Computed values

rVV10 run on 1T-TiSe2 in P-3m1, -2.4% uniaxial strain along [1-100] finished: V/N = 22 Å³/atom [experimental value: unstrained TiSe2 (P-3m1): volume 21.60 Å³/atom (diffraction)]
rigid-ion Morse (force field) run on lithium niobate-type TiMgO₃, +1% [11-20] uniaxial strain finished: V/N = 10 Å³/atom [experimental value: unstrained TiMgO3 (R-3): volume 10.25 Å³/atom (diffraction)]